| crystal | space group | case | method | result | observed |
|---|---|---|---|---|---|
| Ga₄Al₂PSb₅ | R3 | - | r²SCANh | calculated smallest direct gap 0.783 eV | - |
| Na₃InCl₆ | R3̄ | - | PBEsol | calculated smallest direct gap 3.714 eV | - |
| Na₃VTe₄ | P4̄3m | constrained to the Ag₃VTe₄ lattice | r²SCAN | calculated smallest direct gap 1.075 eV | - |
| MoS2 | P-6m2 | - | TASK | calculated smallest direct gap 1.865 eV | - |
| ordered Sn₀.₄₅Ge₀.₁₅Si₀.₄ | C2 | uniaxial ε_[001] = +2%, ε⊥ = 0 | HSE06 | calculated smallest direct gap 0.358 eV | - |
| La2ZnPtO6 | P21/c | - | PBEsol | calculated smallest direct gap 1.705 eV | - |
| rock-salt YN | - | - | QSGW | calculated smallest direct gap 1.849 eV | smallest direct gap 1.45 eV (powder, optical absorption edge) |
| Sr₃HfTiO₇ | I4mm | (110)-plane biaxial strain: +2.25%, cell clamped out of plane | PBEsol | calculated smallest direct gap 2.069 eV | - |
| Ca2MgSe3 | Immm | - | HSE06 | calculated smallest direct gap 3.378 eV | - |
| Cs₄Ta₃NbO₁₂ | Im3̄m | - | HSE06 | calculated smallest direct gap 2.885 eV | - |
| HgCd₂S₂Se | P3m1 | constrained to the HgZn₂S₂Se lattice | HSE06 | calculated smallest direct gap 1.236 eV | - |
| HgCd₃Se₂Te₂ | R3m | (101̄0)-plane biaxial strain: -3%, cell clamped out of plane | r²SCANh | calculated smallest direct gap 0.761 eV | - |
| C₉H₉ClO₃ | P2₁ | pressure: 2 GPa | HSE06+D3(BJ) | calculated smallest direct gap 4.189 eV; hole mass (harmonic mean over directions) 1.930 m_e | - |
| LiNbO3-type MgTiO₃ | - | +1% (0001) biaxial strain | DD-RSH-CAM | calculated smallest direct gap 6.824 eV | unstrained MgTiO3 (geikielite, R-3): band gap 3.7 eV |
| CsNaInBi | R3m | - | BEEF-vdW | calculated smallest direct gap 0.664 eV | - |
| roquesite (CuInS₂) | - | uniaxial ε_[100] = +3%, ε⊥ = 0 | HSE06 | calculated smallest direct gap 1.108 eV | unstrained CuInS2 (chalcopyrite, I-42d): band gap 1.53 eV |